When Sr3In(BO3)3 [R-3] is calculated with r²SCAN, the ρ is 4.67 g/cc, the ΔE vs. competing phases is -17 meV/atom and the cohesive energy of the solid is 6.11 eV/atom.
When BeIn2S4 [Fd-3m] (wavelength: 355, thickness: 2000, diameter: 50, bias: 3, gap: HSE06, bands: semilocal) is calculated with a photodiode's simulation (drift-diffusion, with HSE06's gap and AMSET on r2SCAN's bands), the photodiode f_3dB is 3.97 GHz, the QE at 355 nm is 100 %, the bandwidth-efficiency product (BEP) is 3.95 GHz and the J_sat is 394.5 A/cm².
We ran r2SCAN+rVV10 on the (03-31) surface of Cu2Mg5Cd3I18 [P321] (remark: perhaps lowered by a distortion) and found that its surface energy is 0.20 J m⁻².
When antimony arsenide [Pnma] is calculated with r2SCAN+rVV10, the mean atomic volume is 27.3 Å3/atom. When SbAs (R-3m) is measured, the volume is 25.35 Å³/atom (diffraction).
We ran Boltzmann equation in the hybrid HSE06 on Tm3O4F [R-3m] (temperature: 300) and found that its average lattice thermal conductivity at 300 K from the Boltzmann transport equation (HSE06) is 2.74 W/m-K, its LTC in the most thermally resistive direction at 300 K from the phonon Boltzmann equation at the HSE06 level is 2.01 W/m-K, its κ_L anisotropy (max/min) at 300 K from the HSE06 phonon BTE is 1.55, its average phonon linewidth as a percentage of frequency at 300 K from a BTE calculation at the HSE06 level is 4.32 % and its coherence (tunnelling) conductivity normalised to total κ_L at 300 K (HSE06 + BTE) is 19.62 %.
When LiAlSiS4 [C2221] is calculated with HSE, the calculated minimum direct energy gap is 4.22 eV.
When Re3B [R-3c] is calculated with r²SCAN, the mean atomic volume is 12.8 Å3/atom. In experiments on Re3B (Cmcm), the volume is 12.21 Å³/atom (diffraction).
When AgCuMgGeTe4 [I-4] (temperature: 900, bands: hse06, carriers: electrons, doping: 19) is calculated with AMSET without the carriers' screening of phonons (r2SCAN's bands fitted to HSE06's, with spin-orbit coupling), the S (AMSET, n_e = 10¹⁹ cm⁻³, T = 900 K) is -369 μV/K, the (S²σ)_max (n-type, T = 900 K, AMSET) is 14.2 μW/(cm K²), the maximum n-type power factor along the best axis at 900 K (AMSET) is 16.7 μW/(cm K²), the ratio of the maximum n-type power factor along the best axis to the worst-axis power factor at the same carrier concentration (AMSET, 900 K) is 1.8 and the maximum n-type thermoelectric figure of merit at 900 K for an assumed κ_L is 0.97.
We ran r²SCAN on the Cu6SnO3(01-12) surface [R-3] and found that its surface energy is 1.13 J m⁻².
When Cs4Re2O9 [P21] is calculated with r²SCAN, the heat of formation is -1.97 eV/atom.
When the (103) surface of Mg2Al3Si5 [P4/mmm] is calculated with r²SCAN, the surface energy is 0.46 J m⁻².
When MgMnGe [Pnma] is calculated with r²SCAN, the site magnetic moment (max.) is 3.71 μB, the spontaneous magnetization is 0.00 T, the Fermi-level spin polarization magnitude is 0.00 % and the energy of the lowest non-ferromagnetic order relative to the ferromagnetic state is -157 meV per magnetic atom. In experiments on MgMnGe (P4/nmm), the ordered moment is 3.3 μB (for Mn, give or take 0.1, if the moments lie in the basal plane, at 2 K, by neutron diffraction).